First-principles data

HgBaGe (space group P6₃/mmc, hexagonal)
functional: r²SCAN
formation energy: -0.62 eV/atom

Nb4Al3 (space group I4/mmm), +3% biaxial strain in the (001) plane
functional: r²SCAN
volume: 18.0 Å³/atom

PtSn₂ZrSe₈ (space group P2/m, monoclinic)
functional: BEEF-vdW
volume: 28.5 Å³/atom

GaWCl₆ (space group F-43m, cubic)
functional: GGA-PBEsol
remark: without LO-TO splitting
highest zone-center phonon: 389 cm-1

Ta2CoIrGe2 (space group Pmc21), +2.4% biaxial strain in the (100) plane
functional: r²SCAN
calculated band gap: 0.00 eV

Bi₂NiPdLa₂ (space group P-6m2, hexagonal)
functional: HSE
lowest optical phonon at the zone centre (negative if imaginary): -48.86 cm⁻¹

SnAg (space group P4mm, tetragonal)
functional: GGA-PBEsol
volume: 21.2 Å³/atom

Ga₂Pd₄CdMg (space group P4/mmm, tetragonal)
functional: r2SCAN+rVV10
calculated band gap: 0.00 eV

InAl5P2As4 (space group P3m1), at 1.5 GPa
functional: MS1
hole mass (harmonic mean over directions): 0.293 m_e

Bi₆Sn₃Te₁₁Se (space group Cm, monoclinic)
functional: HSE
calculated smallest direct gap: 0.883 eV

delafossite InAgO₂ (space group R-3m, rhombohedral), -3% biaxial strain in the (11-20) plane, other dimensions held
functional: GAM
remark: doubtful
hole mass (harmonic mean over directions): 1.472 m_e

Cu₂Pt₂Co (space group P-3m1, trigonal), -2.4% uniaxial strain along [0001]
functional: GGA-PBEsol
lattice constant a: 2.682 Å
lattice constant c: 10.27 Å
density: 14.96 g/cm³
mean distance to the nearest neighbour: 2.529 Å
shortest distance from Pt to its first shell of neighbours: 2.575 Å
longest distance from Pt to its first shell of neighbours: 2.682 Å

ZnPd₆Cr (space group P4/mmm, tetragonal), spins up-up-down
functional: r²SCAN
largest spin moment on one atom: 3.215 μB

PdFe₄Sc₅ (space group P4/mmm, tetragonal)
functional: r²SCAN
density: 5.363 g/cm³
mean distance to the nearest neighbour: 2.760 Å
lattice constant a: 3.339 Å
lattice constant c: 15.40 Å
mean distance from the Fe site to its 8 nearest neighbours: 2.780 Å

Al₃Ga₃InSb₇ (space group R3m, rhombohedral)
functional: r²SCAN
transverse speed of sound in a polycrystal: 2.515 km/s
elastic Debye temperature: 267.6 K

Ga2S3 (space group Cm), +1.6% uniaxial strain along [001]
functional: r²SCAN
remark: doubtful
lattice constant a: 16.00 Å

Ga₅N₂P₂As (space group Imm2, orthorhombic), -2% uniaxial strain along [010]
functional: r²SCAN
remark: doubtful
hole mass (harmonic mean over directions): 0.218 m_e

Sn₃Ti₅ (space group P6₃/mcm, hexagonal)
functional: WC
calculated band gap: 0.00 eV

SO₂ (space group Aea2, orthorhombic), +0.8% uniaxial strain along [100]
functional: B1WC
calculated smallest direct gap: 5.008 eV
median energy of the optical transitions: 11.22 eV

ZnCu₂GeS₄ (space group Ama2, orthorhombic)
functional: AM05
density of states within about 0.4 eV of the Fermi level: 0.310 states/eV per atom

CrZr₆Sb₂ (space group P-62m, hexagonal), -1.5% uniaxial strain along [1-100], other dimensions held
functional: r²SCAN
mean distance to the nearest neighbour: 2.821 Å
shortest distance from Cr to its first shell of neighbours: 2.592 Å
longest distance from Cr to its first shell of neighbours: 2.629 Å

Ag₃NiCo₄ (space group R-3m, rhombohedral)
functional: r²SCAN
density of states within about 0.2 eV of the Fermi level: 0.812 states/eV per atom
spin polarisation near the Fermi level: -63.04 %
largest spin moment on one atom: 1.968 μB

Pb2Zn2SeTe3 (space group P3m1)
functional: GGA-PBEsol
formation energy: -0.27 eV/atom

SnVS₃Se (space group P3m1, trigonal)
functional: r2SCAN+D3(BJ)
density of states within about 0.4 eV of the Fermi level: 0.308 states/eV per atom
spin polarisation near the Fermi level: 34.29 %
largest spin moment on one atom: 1.342 μB

CdZn₂Sn₃S₃Se₃ (space group Cm, monoclinic)
functional: r²SCAN
remark: doubtful
electron effective mass: 1.06 m_e

C₁₈H₁₀Cl₂O₂Se₂ (space group P-1, triclinic), at 1 GPa
functional: HSE06+D3
volume: 11.0 Å³/atom

ScGeBiTe₄, 2D form, +1% biaxial strain in its plane
functional: HSE
calculated band gap: 1.22 eV

PtCo₈ (space group I4/mmm, tetragonal), on the lattice of Co8Ni
functional: GGA-PBEsol
calculated band gap: 0.00 eV

Co₃Pt₂Mn (space group C2/m, monoclinic)
functional: GGA-PBEsol
density: 13.91 g/cm³
mean distance to the nearest neighbour: 2.563 Å
lattice constant a: 8.228 Å
lattice constant b: 3.670 Å
lattice constant c: 5.188 Å
β of the conventional cell: 108.6 °

CrWMo2C2N2 (space group P-3m1)
functional: r²SCAN
density: 10.21 g/cm³
mean distance to the nearest neighbour: 2.128 Å
lattice constant a: 2.842 Å
lattice constant c: 22.32 Å
mean distance from the W site to its 6 nearest neighbours: 2.150 Å

C₁₈H₁₀Cl₂O₂S₂ (space group P-1, triclinic)
functional: HSE06+D3
volume: 11.5 Å³/atom
measured: volume 11.20 Å³/atom (130 K, diffraction)

Ga₄SbAs₃ (space group Pm, monoclinic)
functional: GFN1-xTB (tight binding)
energy relative to the P63mc order: 2.395 meV/atom